compound  symmetry  case  theory  remark  result  lab value
HfTaGa6  Fm-3m  no spin  PBE  -  K_0 103 GPa  -
SrNbO2N  Pmc21, no. 26  -  r²SCANh  -  calculated minimum direct band gap 2.67 eV; crystallographic density D_x 5.66 g/cm³; E_hull (compound itself excluded from the hull) -41 meV/atom  SrNbO2N (alloy, I4/mcm): band gap 1.9 eV (optical absorption edge)
Tl3Zr2Br9  P63/m, no. 176  -  rev-vdW-DF2  the crystal is unstable  ΔE for Br(s) release 1.65 eV per Br atom  -
V2SiO4  P-3m1  -  r2SCAN  -  volume 10.8 Å³/atom  -
PbAlB2O5F  Pmn21  -  PBE  -  crystallographic density D_x 4.78 g/cm³; E_hull (compound itself excluded from the hull) 29 meV/atom; cohesion energy 5.99 eV/atom  -
LuAgTe2  R-3m, no. 166  -  r²SCAN+rVV10  -  volume 28.0 Å³/atom  -
ZrS2  P-3m1, no. 164  -  HSE06+D3  -  E_f -1.75 eV/atom  formation enthalpy -135.3 kcal/mol (298 K)
MnNiSi  Pnma, no. 62  -  r2SCAN  -  K_0 156 GPa  -
Mn2TiGa  Fm-3m, no. 225  -  r2SCAN  -  crystallographic density D_x 6.63 g/cm³; cohesion energy 3.77 eV/atom; Fermi-level density of states 0.69 per eV per atom  -
VMnFe2Sb2  P-4m2, no. 115  -  r²SCAN+rVV10  -  site magnetic moment (max.) 3.85 μ_B; spontaneous magnetization 0.23 T; magnitude of the spin polarization at the Fermi level 98 %  -
MnUO4  Cmmm, no. 65  -  PBE+U  -  calculated minimum direct band gap 1.36 eV  -
Li10Ge5IrO18  C2, no. 5  -  r2SCAN  -  calculated minimum direct band gap 0.81 eV  -